First-principles data

## GaAl4BAs6 (No. 8)
GFN1-xTB (tight binding) results
compression modulus: 73 GPa

## MgO2 (Pa-3)
RS-DDH results
calculated direct gap Eg,dir: 8.317 eV
lab value: MgO2 (Pa-3): optical gap 4.41 eV (nanostructure, UV-Vis absorption)